MACE-MPA-0 (machine-learned potential) predicts that Sr₄Pd₃PtAs₄ (C2) has a ΔEf of -0.98 eV/atom.

revTPSS predicts that WPt₃ (Pm3̄m) (using the WNi₃ cell parameters) has a density of states within about 0.2 eV of the Fermi energy of 1.082 states/eV per atom and a mean Fermi speed of 4.165 10⁵ m/s.

SCAN+rVV10 predicts that Hf₂ZrS₄Te₂ (P3m1) (at a pressure of 4 GPa) has a density of states within about 0.2 eV of the Fermi energy of 0.244 states/eV per atom.

DFT-r2SCAN gives NiPtF6 (R-3) a calculated VBM–CBM gap of 2.18 eV.

SevenNet-0 (machine-learned potential) predicts that MoRh₂ (P6₃/mmc) has an atomic volume of 14.9 Å³ per atom.

DFT-r2SCAN predicts that HfIn2Zn (I-4m2) has a ΔEf of -0.08 eV/atom.

PET-MAD-S 1.6 (machine-learned potential) gives Mo2Cu (I4/mmm) a K0 of 208 GPa.

SOGGA gives BaCaZn₂Ge₂ (Imm2) an atomic volume of 23.9 Å³ per atom.

DFT-HSE06 gives In₆SbPTe₄ (C2/m) a ΔEf of -0.26 eV/atom.

DFT (LDA) predicts that Y₆SbAs₃Se₂ (C2) has a density of states within about 0.4 eV of the Fermi energy of 0.306 states/eV per atom.

LDA+SOC gives white tin (Sn) (ε_[001] = -0.5%, uniaxial) an atomic volume of 26.1 Å³ per atom. Experiment gives unstrained Sn (I41/amd) a volume of 27.05 Å³/atom (diffraction).

DFT-PBEsol gives KIrSe₂ (R3̄m) a hole conductivity effective mass (directional harmonic mean) of 0.798 m_e, a Voigt–Reuss–Hill shear modulus of 34.33 GPa, a VRH Young's modulus of 86.92 GPa, an elastic stiffness coefficient c11 of 151.3 GPa and an elastic stiffness coefficient c12 of 45.22 GPa.

PET-OMat-S (machine-learned potential) predicts that hexagonal diamond Si (P6₃/mmc) (-0.75% equibiaxial strain in (0001)) has an E_strain of 1.650 meV atom⁻¹ and a mean in-plane stress σ∥ (positive = tensile) of -1.732 GPa.

AM05 predicts that CoNiGe4 (R-3m) (at 7.5 GPa) has a density of states within about 0.2 eV of the Fermi energy of 0.299 states/eV per atom.

DFT-PBEsol predicts that KRb₃AuICl₂ (Pm) has an atomic volume of 38.4 Å³ per atom.

AM05 gives Co₄HfZrGe₄ (Cmmm) a density of states within about 0.4 eV of the Fermi energy of 0.727 states/eV per atom.